Formula & Symmetry & Functional & Atomic volume [A^3/atom] & experiment \\
\hline
SrSn5 & P6/mmm & MACE-MPA-0 (machine-learned potential) & 29.0 & - \\
CuWS4 & P2/c & GGA-PBEsol & 16.7 & - \\
ordered Mg0.5Zn1.5Ni & #191 & mBEEF & 14.0 & - \\
Ga2 O4 Sr1 & #4 & GAM & 15.5 & Ga2 O4 Sr1 (P21/c): volume 14.42 Å³/atom (diffraction) \\